First-principles data

Within GFN1-xTB (tight binding), B₃N₂As in R32 (-1.5% biaxial strain in the (0001) plane) (remark: doubtful: it relaxed to a cell whose proportions differ from the given one's by over 8%) is found to have an E_strained − E_unstrained of 7.194 meV/atom and an average in-plane stress (tensile positive) of -6.569 GPa.
Within r2SCAN meta-GGA, Ru₅NiSi₆ in C2/m is found to have a D(E) averaged from about 0.4 eV below to about 0.4 eV above E_F of 0.416 states/eV per atom.
V₂RuPt in Cmmm was studied in DFT (PBEsol), where its formation energy equals -0.41 eV per atom.
LiCrS₂ in C2/m (at 6 GPa) was studied in HSEsol, where its net magnetic moment μ equals 0.00 μB/atom.
Sb₂S₇ in P1̄ was studied in PET-OMAD-S+D3(BJ) (machine-learned potential), where its bulk elastic modulus equals 21 GPa.
La4Ni8AgPtSb6 in I-42m was studied in r2SCAN meta-GGA, where its crystal density equals 8.728 g cm⁻³, its mean nearest-neighbor separation equals 2.670 Å, its unit-cell parameter a equals 6.230 Å, its c-axis lattice parameter equals 20.18 Å and its mean bond length between the Pt site and its 4 nearest neighbours equals 2.504 Å.
Within HSE06 hybrid DFT, LaAlSi2 in P-3m1 is found to have a cell volume per atom of 21.5 Å³/atom. Experiment gives it a volume of 21.80 Å³/atom (diffraction).
GePtS₃Se in Pm was studied in r²SCAN+rVV10, where its cell volume per atom equals 20.2 Å³/atom.
Within HSE06+D3(BJ), Bi2Sb4Se9 in P-1 (remark: doubtful: it includes the strain energy of another functional's geometry) is found to have a formation energy of -0.31 eV per atom.
Nb₄In₃ in I4/mmm was studied in PET-OMat-S (machine-learned potential) (remark: without LO-TO splitting), where its top zone-centre optical mode equals 212 1/cm.
SnW₂S₈ in P3̄m1 was studied in rev-vdW-DF2, where its formation energy equals -0.20 eV per atom.
CoNi5Ge3 in Amm2 was studied in MACE-MPA-0 (machine-learned potential) (remark: without LO-TO splitting), where its top zone-centre optical mode equals 275 1/cm.
HgN₆ in P2₁/c (+1.5% biaxial strain in the (100) plane) was studied in rev-vdW-DF2, where its harmonic mean of the directional hole effective masses equals 2.476 m_e, its E_strained − E_unstrained equals 0.227 meV/atom and its average in-plane stress (tensile positive) equals 0.270 GPa.
LaPdAl₅ in P4/mmm was studied in BLYP, where its formation energy equals -0.53 eV per atom.
Within SevenNet-0 (machine-learned potential), Ni₅Au₂Sn in I4/mmm is found to have a Voigt–Reuss–Hill shear modulus of 34.46 GPa, a Hill Young's modulus E_H of 95.90 GPa, a c11 of 191.8 GPa, a c12 of 121.9 GPa, a c13 of 136.7 GPa and a c33 of 156.0 GPa.
Be₂CuInTe₄ in I4̄2m was studied in DFT (PBEsol), where its Debye characteristic temperature from elastic data equals 248.5 K.